We ran HSE06 on Rb₂InAlF₆ in Fm3̄m and found that its volume is 17.7 Å3/atom.
We ran GGA-PBEsol on CoB in Pnma and found that its volume is 7.5 Å3/atom. As measured, CoB (Pnma) has a volume of 7.86 Å³/atom (diffraction).
When Y₂ScN₃ in Immm is calculated with HSE06, the volume is 13.5 Å3/atom.
When CdAlBiTe in R3m is calculated with r2SCAN+rVV10, the volume is 33.1 Å3/atom.
We ran r²SCAN on Ca₃GdTe₄ in R3̄m and found that its volume is 31.7 Å3/atom.
We ran r²SCAN on Cs₂Te₃ in Cmc2₁ and found that its volume is 47.0 Å3/atom.
We ran HSEsol on InGa₂AlO₆ in Pna2₁ and found that its volume is 10.4 Å3/atom.
When Na₃Co₃MnO₈ in R3̄m is calculated with r2SCAN+U, the volume is 10.0 Å3/atom.
When Sr2RhO4 in I4/mmm is calculated with r²SCAN, the volume is 13.7 Å3/atom.
We ran HSE06 on MgZnS₂ in I4̄2d and found that its volume is 21.3 Å3/atom.
When LiMn2Ni9 in P4/mmm is calculated with r²SCAN, the volume is 10.9 Å3/atom.
We ran HSE06 on Pr₂SeS₂ in Pnma and found that its volume is 25.2 Å3/atom.
When Li₂GeSe₃ in Cmc2₁ is calculated with r²SCAN, the volume is 23.9 Å3/atom.
We ran r2SCAN+rVV10 on La₇GeP₅ in C2/m and found that its volume is 29.9 Å3/atom.
When La₂SeCl₂ in R3̄m is calculated with r2SCAN+D4, the volume is 29.6 Å3/atom.
We ran r2SCAN+rVV10 on Ba(OH)2 in P21/c and found that its volume is 12.2 Å3/atom. Experiment gives Ba(OH)2 (P21/c) a volume of 12.44 Å³/atom (200 K, diffraction).
We ran GGA-PBEsol on KBaCu₂Te₄ in I4mm and found that its volume is 28.1 Å3/atom.
When GaTe in P63/mmc is calculated with HSE06, the volume is 33.2 Å3/atom. Measurements on GaTe (C2/m) find a volume of 29.94 Å³/atom (diffraction).
When CaAl₄O₇ (calcium dialuminate) in C2/c is calculated with r²SCAN, the volume is 12.4 Å3/atom. Experimentally, it has a volume of 12.42 Å³/atom (295 K, diffraction).
When SrZr₅O₁₁ in P2₁/c is calculated with r2SCANh, the volume is 14.6 Å3/atom.
We ran r2SCAN+rVV10 on MgCdGe₂As₄ in I4̄ and found that its volume is 24.6 Å3/atom.
When ScGe₃Te₆ in P1̄ is calculated with r2SCAN+rVV10, the volume is 32.0 Å3/atom.
When Al₂SiSe in I4̄2d is calculated with r2SCANh, the volume is 23.3 Å3/atom.
When BaBiSb in P2₁/m is calculated with r²SCAN, the volume is 37.3 Å3/atom.
When Pd₂As in P6̄2m is calculated with r²SCAN, the volume is 15.6 Å3/atom. In the lab, Pd2As (Cmc21) shows a volume of 14.98 Å³/atom (diffraction).
When Sr₂Ga₆O₁₁ in Pnnm is calculated with r²SCAN, the volume is 12.8 Å3/atom.
We ran r2SCAN+U on murdochite-type Mg₆MnO₈ and found that its volume is 9.8 Å3/atom.
We ran r²SCAN on Hf2Pt3Zn in P-3m1 and found that its volume is 17.1 Å3/atom.
When AgZn2AlSe4 in I-4 is calculated with r2SCAN+rVV10, the volume is 23.3 Å3/atom.
When Ba₃NbO₆ in P1 is calculated with r²SCAN, the volume is 17.5 Å3/atom.
When NaFeSnO4 in P21/c is calculated with r2SCAN+U, the volume is 11.2 Å3/atom.
When NaBaSbSe₃ in P2₁/c is calculated with HSE06, the volume is 30.9 Å3/atom. When it is measured, the volume is 30.18 Å³/atom (296 K, diffraction).